Calculations on the (010) surface of Pb4S3Se (space group P21/m) (6.3 Å film) with HSE yield an electron affinity of 3.7 eV.
With HLE17, we obtain for H$_2$MnOCl$_2$ (space group Pnma, #62) a max. atomic spin moment m$_s$ of 4.642 μ_B.
With GGA-PBEsol, we obtain for Ir3PtAl4 (space group P4/mmm) a volume per atom of 14 Å³ per atom.
Calculations on a selenium-for-iodine substitution ($\mathrm{Se_{I}}$) (site 2 of 4) in CdI$_3$ (space group C2, #5) (1 of 36 replaced) with r²SCAN yield a substitutional energy of 1.4 eV.
With r²SCAN, we obtain for Sr$_5$SSe$_4$ (space group I4/mmm, #139) a m$_h$* (harmonic average over directions) of 0.495 mₑ.
Calculations on an iodine-for-tellurium substitution ($\mathrm{I_{Te}}$) in Sc$_7$Te (space group Cmcm, #63) (1 of 4 replaced) with r²SCAN yield a substitutional energy of 1.1 eV.
With HSE03, we obtain for BaAgCuAs$_2$ (space group P4/nmm, #129) a volume per atom of 22 Å³ per atom.
With r2SCAN+rVV10, we obtain for a sheet of CoTe (space group P4/nmm, #129) (layer count 1) a vacuum work function of 4.2 eV.
With revPBE0, we obtain for a neutral sulfur vacancy defect ($\mathrm{Vac_{S}}$) (next to 2 Pd and 1 S) in PtPdS$_4$ (space group P2$_1$/c, #14) (cell size N$_{atoms}$ = 24) a calculated ε(lowest unoccupied) − ε(highest occupied) of 1.331 eV.
Calculations on a neutral nickel vacancy defect ($\mathrm{Vac_{Ni}}$) in TiNbNi (space group Ima2, #46) (24-atom simulation cell, with respect to the elemental phases) with PET-OMat-S (machine-learned potential) yield an E$_f$ of 1.9 eV.
With r2SCAN+rVV10, we obtain for the (110) surface plane of Fe$_4$Co$_5$ (space group I4/mmm, #139) (11.9 Å thick film) a vacuum work function of 5.0 eV.
With GGA-PBEsol, we obtain for a neutral niobium vacancy defect ($\mathrm{Vac_{Nb}}$) (site 1 of 2) in Nb$_2$GaC (space group R3m, #160) (28-atom simulation cell, with respect to the elemental phases) an E$_f$ of 3.9 eV.
With r²SCAN, we obtain for the (010) surface of CdHg2Zn2Se5 (space group Imm2) (6.3 Å film) an electron affinity of 4.3 eV.
Calculations on a (11-20) film of RbScS2 (about 10 Å thick, with Cs for the outermost Rb) with HSE yield an electron affinity of 1.8 eV.
Calculations on the (111) surface plane of Fe$_3$Sn (space group Pm$\bar{3}$m, #221) (8.6 Å thick film) with DFT-LDA yield a vacuum work function of 4.6 eV.
Calculations on WPd$_7$Pt (space group Imm2, #44) with EAM (force field) yield a volume per atom of 15 Å³ per atom.
With GGA-PBEsol, we obtain for MnFeIr$_4$Ga$_8$ (space group C2/m, #12) a magnetic moment of 0.4 μB/atom.
With GGA-PBEsol, we obtain for LaTiGe (space group P4/nmm, #129) a cell parameter a of 4.118 Å, a cell parameter along the c axis of 7.891 Å, a mass density of 6.439 g/cm3, an average nearest-neighbour interatomic distance of 2.819 Å and a shortest nearest-neighbor distance of 2.680 Å. Measurements on LaTiGe (P4/nmm) find a = 4.17, c = 8.09 Å (powder X-ray diffraction).
Calculations on the (010) surface plane of CuGe$_2$As$_3$ (space group Cc, #9) (11.9 Å thick film) with HSEsol yield an electron affinity of 4.7 eV.
Calculations on cinnabar-type HgSe with HSEsol yield a calculated maximum bandgap in the neighbourhood of the Fermi energy of 1.401 eV and a calculated ε(lowest unoccupied) − ε(highest occupied) of 1.401 eV. Experimentally, HgSe (F-43m) has a band gap of 0.0 eV (zero-gap material).
With r²SCAN, we obtain for Mn substituting for Ta in D022 TaAl3 (space group I4/mmm) (11.1% Mn) an average DOS within approximately ±0.4 eV of the Fermi level of 0.185 states/eV per atom, a spin polarization P close to the Fermi level of -0.77 %, a net spin magnetization integrated over the cell of 2.481 μ_B and a max. atomic spin moment m$_s$ of 3.006 μ_B.
With r²SCAN, we obtain for Sc$_6$PtSe$_2$ (space group P$\bar{6}$2m, #189) an average DOS within approximately ±0.4 eV of the Fermi level of 0.977 states/eV per atom, an elastic stiffness coefficient c$_{11}$ of 74.56 GPa, an elastic stiffness coefficient c$_{12}$ of 129.0 GPa, an elastic stiffness coefficient c$_{13}$ of 58.42 GPa, an elastic stiffness coefficient c$_{33}$ of 125.2 GPa and an elastic stiffness coefficient c$_{44}$ of 61.65 GPa.
Calculations on an iron-for-nickel substitution ($\mathrm{Fe_{Ni}}$) (next to 6 Al, 2 Cu and 6 Ni) in Ni$_6$CuAl$_5$ (space group Immm, #71) (x_Fe = 8.33%) with r²SCAN yield an average DOS within approximately ±0.4 eV of the Fermi level of 0.509 states/eV per atom, a spin polarization P close to the Fermi level of -7.50 %, a net spin magnetization integrated over the cell of 2.357 μ_B and a max. atomic spin moment m$_s$ of 1.859 μ_B.
Calculations on the (100) surface plane of CaPdBN (space group P4/nmm, #129) (9.3 Å thick film) with SCAN+rVV10 yield an electron affinity of 3.1 eV.